First-principles data

Fe2TeSeS2 (Pm, no. 6), at 8 GPa by HSE06 (remark: doubtful) -> computed minimum direct energy gap 0.652 eV
In2GeTe (I-42d) by r²SCANh -> computed minimum direct energy gap 0.570 eV
monoclinic CaGe2O5 by WC -> computed minimum direct energy gap 2.658 eV
Ba2SH2 (I4/mmm, no. 139), keeping the Ra2SH2 lattice by SCAN0 -> computed minimum direct energy gap 4.181 eV, median optical excitation energy 7.781 eV
Cs4AuI2Cl (P-1, no. 2) by DD-r²SCANH -> computed minimum direct energy gap 5.167 eV
Hf2SnSSe5 (P3m1, no. 156) by LDA -> computed minimum direct energy gap 0.975 eV
CsBiF4 (C2) by DD-r²SCANH -> computed minimum direct energy gap 8.307 eV
CuAuInAlTe4 (I-4, no. 82), +0.8% biaxial strain parallel to (110) by HISS -> computed minimum direct energy gap 1.108 eV, ΔE vs. the undeformed cell 1.177 meV atom⁻¹, mean in-plane stress (negative in compression) 0.786 GPa
Si3As4 (P-43m), -4.5% uniaxial strain along [111], other dimensions held by GLLB-SC -> computed minimum direct energy gap 0.601 eV
Mg2Ta2O7 (C2/m), on the lattice of Mg2V2O7 by B3LYP -> computed minimum direct energy gap 5.348 eV
Al6Si5 (R-3c, no. 167), at 10 GPa by HSE06 -> computed minimum direct energy gap 1.493 eV, harmonic average of the effective mass of holes over crystal directions 0.364 m_e
NaAu3HfTe4 (P-43m), +3.6% biaxial strain in the (001) plane, other dimensions held by HSE06 -> computed minimum direct energy gap 1.556 eV, harmonic average of the effective mass of holes over crystal directions 0.380 m_e, ΔE vs. the undeformed cell 18.74 meV atom⁻¹, mean in-plane stress (negative in compression) 2.394 GPa
HgBH5 (C2/c, no. 15) by HSE06 (remark: doubtful: two programs disagree under PBEsol) -> computed minimum direct energy gap 1.548 eV
MgHg3S4 (R3m), on the lattice of MgCd3S4 by vdW-DF-cx -> computed minimum direct energy gap 0.211 eV
Ca2ZnNSb (P21/m, no. 11), +1% biaxial strain parallel to (100) by HSE06 -> computed minimum direct energy gap 1.495 eV, ΔE vs. the undeformed cell 1.692 meV atom⁻¹, mean in-plane stress (negative in compression) 1.030 GPa
LaSeH (P-6m2, no. 187) by BEEF-vdW -> computed minimum direct energy gap 2.347 eV
C16H10HgN4S4 (C2, no. 5) by HSE06+D3 -> computed minimum direct energy gap 3.584 eV
Sn3Ge3Se5Te (P4mm), +0.8% biaxial strain in the (001) plane by HSE06 -> computed minimum direct energy gap 0.582 eV, ΔE vs. the undeformed cell 1.263 meV atom⁻¹, mean in-plane stress (negative in compression) 1.077 GPa
AgAuZnSiS4 (I-4, no. 82), +2% biaxial strain parallel to (001) by r²SCAN -> computed minimum direct energy gap 1.201 eV
W3Se4STe (Cm, no. 8), at 4 GPa by r²SCAN+D3(BJ) -> computed minimum direct energy gap 1.618 eV
AlLuO3 (R-3c, no. 167) by r²SCAN -> computed minimum direct energy gap 4.040 eV
Ba2Au4Sn2SeS5Te2 (P1) by r²SCAN -> computed minimum direct energy gap 0.990 eV
NaGeBiTe3 (P3m1), +2% uniaxial strain along [0001] by HSE06 -> computed minimum direct energy gap 1.603 eV, harmonic average of the effective mass of holes over crystal directions 0.430 m_e, ΔE vs. the undeformed cell 1.385 meV atom⁻¹, uniaxial stress σ (positive in tension) 0.744 GPa
CsCaClBr2 (Cmcm, no. 63) by PBE0 -> computed minimum direct energy gap 6.774 eV
chalcopyrite CuGaS2 (I-42d, no. 122) by WC -> computed minimum direct energy gap 0.785 eV [measured: band gap 2.43 eV (chalcopyrite, 300 K)]
HgZnS2 (P63mc, no. 186) by PBEsol -> computed minimum direct energy gap 0.383 eV
MgZn4S4Te (I-4m2, no. 119) by PBEsol -> computed minimum direct energy gap 1.260 eV
K3In2Br5 (I4/mmm), -3.6% biaxial strain in the (100) plane by HSE06 -> computed minimum direct energy gap 2.123 eV
CsNbS2 (P-6m2, no. 187) by HSE06 -> computed minimum direct energy gap 1.384 eV, shear modulus (VRH average) 47.50 GPa, VRH Young's modulus 117.5 GPa, single-crystal elastic constant C11 143.1 GPa, single-crystal elastic constant C12 49.97 GPa, single-crystal elastic constant C13 26.28 GPa
HfPtS2Se2 (Cm), on the lattice of HfSnS2Se2 by HSE12s -> computed minimum direct energy gap 1.464 eV
LaGaO3 (Pm-3m) by HSE06 -> computed minimum direct energy gap 5.016 eV [measured: LaGaO3 (Pnma): band gap 4.4 eV]
Bi2OS2 (P4/nmm, no. 129) by PBEsol+D3 -> computed minimum direct energy gap 0.863 eV [measured: band gap 0.99 eV (tetragonal layered, CeOBiS2 type, powder, diffuse reflectance)]